Q: What does rSCAN give for ordered Hf0.5Zr0.5N (space group R-3m)?
A: The cell volume per atom is 12 Å³ per atom.

Q: What does PET-OMAD-S (machine-learned potential) give for ordered AgAlSe1.5S0.5 (space group C2)?
A: The cell volume per atom is 23 Å³ per atom.

Task: estimate the r2SCAN+SOC result for CaMgIn (space group P4/nmm).
Answer: cell volume per atom 28 Å³ per atom

Q: What does r2SCAN meta-GGA give for La4Y2SnSiC2 (space group I4/mmm)?
A: The cell volume per atom is 26 Å³ per atom.

Task: estimate the DFT-LDA result for Ir2Pt (space group P-3m1).
Answer: cell volume per atom 14 Å³ per atom

Q: What does r2SCAN meta-GGA give for RbGeSbI6 (space group P312)?
A: The cell volume per atom is 47 Å³ per atom.

Task: estimate the r2SCAN meta-GGA result for CrMo3 (space group Pm-3n).
Answer: cell volume per atom 15 Å³ per atom

Q: What does DFT-LDA give for Sb2Sc3Te (space group Immm)?
A: The cell volume per atom is 24 Å³ per atom.

In the lab, Cu3As (P-3c1) shows a volume of 13.48 Å³/atom (diffraction).
Q: What does PET-MAD-S 1.6 (machine-learned potential) give for tricopper arsenide (space group Pm-3m)?
A: The cell volume per atom is 23 Å³ per atom.

Task: estimate the r2SCAN+rVV10 result for ordered Cd0.25Hg0.5Zn0.25S (space group R3m).
Answer: cell volume per atom 24 Å³ per atom

Task: estimate the r2SCAN meta-GGA result for Rb2NaMgF6 (space group Fm-3m).
Answer: cell volume per atom 15 Å³ per atom

Q: What does r2SCAN meta-GGA give for Si2TaZr (space group Pmc21)?
A: The cell volume per atom is 16 Å³ per atom.

Task: estimate the HSE06 hybrid DFT result for Ag2Zn3 (space group R-3m).
Answer: cell volume per atom 16 Å³ per atom

Task: estimate the MACE-MPA-0 (machine-learned potential) result for CoMg5 (space group P4/mmm) (remark: doubtful: it relaxed to a cell whose proportions differ from the given one's by over 8%).
Answer: cell volume per atom 20 Å³ per atom

Task: estimate the DFT (PBEsol) result for B7Bi3P2Sb2 (space group R3m) (pressurized to 7.5 GPa).
Answer: cell volume per atom 16 Å³ per atom

Task: estimate the r2SCAN meta-GGA result for Al2RuTi (space group F-43m) ((001) plane strained biaxially by +1.2%).
Answer: cell volume per atom 14 Å³ per atom